First-principles data

crystal & space group & system & theory & conduction band minimum below the vacuum level [eV] & measured \\
\hline
orthorhombic germanium selenide & - & 2D sheet, 2 layers & DFT (LDA) & 3.80 & GeSe (Pnma): electron affinity 4.27 eV (ionisation energy less the band gap) \\
3C-silicon carbide & - & (110) surface plane, 18.6 Å film, hydrogen-capped & vdW-DF & 3.44 & - \\
copper chromium disulfide & R3m, no. 160 & (11-20) surface plane, 6.9 Å film & DFT-r2SCAN & 4.98 & - \\
Cd$_3$SeS$_2$ & Imm2, no. 44 & (100) surface plane, 10.4 Å film & optB86b-vdW & 4.57 & - \\
H2P2ZrO6 & P-3m1 & sheet, 1 layer & PBE+D3(BJ) & 2.20 & - \\
calcium molybdate & I4$_1$/a, no. 88 & (001) surface plane, 11.1 Å film & DFT-r2SCAN & 3.99 & - \\
cubic thallium iodide & - & (110) surface plane, 14.9 Å film & DFT-PBEsol & 3.92 & TlI (Cmcm): electron affinity 3 eV (p-type) \\
VInC$_2$ & R3m, no. 160 & (11-20) surface plane, 10.2 Å film & HSEsol & 3.57 & - \\